Computed values

[r2SCAN+rVV10] In6AlP2As5 [P1], neutral vacant In site (VIn) (site 6 of 6), relative to the pure elements, supercell of 28 atoms (remark: doubtful: it includes the strain energy of another functional's geometry): energy of formation = 3.92 eV
[DFT (PBEsol)] Rh: near-Fermi-level density of states (DOS, window half-width ≈ 0.4 eV) = 1.350 states/eV per atom, Drude plasma energy ħω_p averaged over directions = 10.22 eV, directionally averaged resistivity–mean free path product = 3.222 10⁻¹⁶ Ω m²; vs lab value: plasma energy = 5.19 eV (from infrared Drude fit, optical); Rh (Fm-3m): product of resistivity and mean free path = 4.5 10⁻¹⁶ Ω m² (film, by Fuchs' model, Fuchs-Sondheimer fit of resistivity against thickness)
[r2SCAN meta-GGA] AuCu4Al5 [Cm], (010) facet, 6.2-Å-thick slab: calculated band gap = 0.00 eV
[DFT (PBE)] SnSi, (100) slab, about 11 Å thick, with germanium in place of the outermost silicon: E_vac − EF = 4.21 eV
[revPBE+D3(BJ)] LuLa [P-6m2], (11-20) facet, 10.6-Å-thick slab (remark: doubtful: it includes the strain energy of another functional's geometry): surface energy = 1.20 J m⁻²
[DFT (PBEsol)] vacancy-ordered double perovskite Cs2SnCl6 [Fm-3m], (111) surface, 11.9 Å film: electron affinity (EA) = 4.03 eV
[DFT (PBE)] Hf3N2O3 [Cmcm], C on the N site (CN), 25% C doping (remark: doubtful): net spin magnetic moment per cell = 1 μ_B, largest atomic spin magnetic moment = 0.222 μ_B
[DFT (PBE)] HfWO4 [P4/mmm]: near-Fermi-level density of states (DOS, window half-width ≈ 0.4 eV) = 0.618 states/eV per atom
[PET-OMAD-S (machine-learned potential)] InSb2Ga6Al3P12 [C2]: volume = 21.5 Å^3/atom
[DFT (PBE)] ZrMoTe8 [P422], (100) facet, 19.4-Å-thick slab: calculated band gap = 0.00 eV
[r2SCAN meta-GGA] MoSeTe [P6_3mc], isolated sheet, thickness 1 layer (remark: doubtful): electron affinity (EA) = 3.39 eV
[DFT (PBE)] chalcopyrite CuGaSe2: ΔHf = -0.48 eV/atom; vs lab value: formation enthalpy = -316.6 kJ/mol, or -0.8203 eV/atom
[DFT (PBEsol)] Al, (001) facet, 6.0-Å-thick slab: E_vac − EF = 4.48 eV; vs lab value: work function = 4.41 eV (fcc, (001) face)
[DFT (PBE)] CaMgZn4As4 [P2/m], Lu on the Ca site (LuCa), 1 out of 4 (remark: doubtful: it includes the strain energy of another functional's geometry): ΔE_sub = 0.53 eV
[PET-OMat-S+D3(BJ) (machine-learned potential)] GaAs, neutral vacant As site (VAs), 32-atom supercell, As-rich conditions: energy of formation = 3.06 eV
[DFT (PBEsol)] CrMoCN [P-6m2], Si on the C site (SiC), 1 out of 8: lattice parameter a = 2.798 angstrom, lattice constant c = 10.94 angstrom, average distance from the impurity site to the 6 nearest atoms = 2.262 angstrom, lattice volume change on a per-atom basis = 3.214 %